Simulation summary

Task: estimate the AM05 result for Ni2NCl (P3m1).
Answer: cell volume per atom 13 Å³/atom

Task: estimate the r²SCAN result for antiperovskite MgCNi$_{3}$ (at p = 6 GPa).
Answer: cell volume per atom 11 Å³/atom

Q: What does GGA-PBEsol give for TiNbN$_{2}$ (#141)?
A: The cell volume per atom is 10 Å³/atom.

Q: What does PET-OMat-S (machine-learned potential) give for TiVO$_{4}$ (#65) (+4.5% uniaxial deformation along [001])?
A: The cell volume per atom is 11 Å³/atom.

Task: estimate the PBE+D3(BJ) result for B2NAs (Amm2).
Answer: cell volume per atom 13 Å³/atom

Q: What does PET-OMat-S (machine-learned potential) give for TiV$_{2}$NbO$_{8}$ (#6)?
A: The cell volume per atom is 18 Å³/atom.

Q: What does PBEsol+U give for PbCrO$_{3}$ (#221) (remark: not the ground state)?
A: The cell volume per atom is 11 Å³/atom.

Q: What does GFN1-xTB (tight binding) give for Ti5NbC3N3 (Cm) (-0.8% uniaxial strain along [100])?
A: The cell volume per atom is 9 Å³/atom.

Task: estimate the GGA-PBEsol result for BHfN$_{2}$Cl (#119).
Answer: cell volume per atom 13 Å³/atom

Q: What does CHGNet 0.3.0 (machine-learned potential) give for GaF3 (R-3c)?
A: The cell volume per atom is 13 Å³/atom.
As measured, it has a volume of 11.77 Å³/atom (293 K, diffraction).

Q: What does GGA-PBEsol give for B$_{4}$Ge (#166)?
A: The cell volume per atom is 9 Å³/atom.

Task: estimate the PET-OMat-S+D3(BJ) (machine-learned potential) result for monoclinic AlNbO$_{4}$ (+1% uniaxial deformation along [100]).
Answer: cell volume per atom 12 Å³/atom